{"formula": "orthorhombic GeS", "sg": "Pnma", "case": "sheet, 5 layers", "xc": "LDA", "theoretical direct band gap [eV]": 1.197, "experiment": "bulk GeS (Pnma): smallest direct gap = 1.59 eV (single crystal, 295 K, photoreflectance)"}
{"formula": "LiI", "case": "(110) film, about 10 Å thick, with Cu for the outermost Li", "xc": "LDA", "ionisation energy [eV]": 5.99}
{"formula": "molybdenum ditelluride", "case": "two-dimensional crystal", "xc": "PW91", "electron affinity χ [eV]": 3.71}
{"formula": "BaHfZn2", "sg": "P4/mmm", "xc": "PBE", "cell parameter a [Å]": 3.503, "length of lattice vector c [Å]": 7.784, "density [g/cc]": 7.764, "nearest-neighbor distance averaged over all atoms [Å]": 3.019, "shortest interatomic distance [Å]": 2.863}
{"formula": "In3AlO6", "sg": "R3", "xc": "PBE", "theoretical energy gap [eV]": 1.82}
{"formula": "WSSe", "sg": "Imm2", "case": "two-dimensional crystal, layer number N = 1", "xc": "r2SCAN+rVV10", "electron effective mass [m_0]": 0.41}
{"formula": "monoclinic AlGaO3", "sg": "C2/m", "case": "(100) surface, 17.7 Å film", "xc": "PBE", "remark": "doubtful: it includes the strain energy of another functional's geometry", "surface energy [J m-2]": 0.42}
{"formula": "InGaBi2", "sg": "P-4m2", "case": "(001) surface, 19.1 Å film", "xc": "PBEsol", "WF [eV]": 4.35}
{"formula": "Sn2TiSiO8", "sg": "Immm", "xc": "RPBE", "remark": "doubtful: it includes the strain energy of another functional's geometry", "enthalpy of formation [eV atom⁻¹]": -1.92}
{"formula": "alpha-diplatinum silicide(100) surface", "case": "5.9 Å thick", "xc": "PBEsol", "nearest-neighbor distance averaged over all atoms [Å]": 2.417, "slab thickness between the outermost nuclei [Å]": 3.933, "shortest interatomic distance [Å]": 2.407}
{"formula": "Rh2O3(II)-type indium(III) oxide", "case": "Ga-on-In substitution (Ga_In), doped with 6.25% gallium", "xc": "PBEsol", "theoretical largest Eg near the Fermi energy [eV]": 0.915, "theoretical ε(lowest unoccupied) − ε(highest occupied) [eV]": 0.915, "experiment": "undoped In2O3 (cubic, Ia-3): band gap = 2.8 eV"}
{"formula": "Co3Pd2", "case": "(001) slab, approximately 8 Å thick, {210} in cubic notation", "xc": "WC", "mean density of states in a window of roughly ±0.2 eV centred on EF [states/eV per atom]": 1.156, "spin polarization near the Fermi level [%]": -72.18, "maximum site-projected spin moment [μB]": 1.939}
{"formula": "2H-indium arsenide(10-10) surface", "case": "3.7 Å thick", "xc": "PBEsol", "electron affinity χ [eV]": 3.71, "experiment": "InAs (cubic, F-43m): electron affinity = 4.9 eV"}
{"formula": "B2 rubidium bromide", "xc": "PBEsol", "cell parameter a [Å]": 4.072, "density [g/cc]": 4.066, "nearest-neighbor distance averaged over all atoms [Å]": 3.527, "shortest interatomic distance [Å]": 3.527, "experiment": "RbBr (phase not stated): density = 3.424 g/cm³ (single crystal, 80 K)"}
{"formula": "antifluorite lithium selenide(111) surface", "case": "13.7 Å thick", "xc": "PBEsol+D3", "ionisation energy [eV]": 4.39}
{"formula": "SnBi2Te4", "case": "I substituting for Te (6-fold site) in a sheet, 6.25% I", "xc": "r2SCAN", "WF [eV]": 3.99}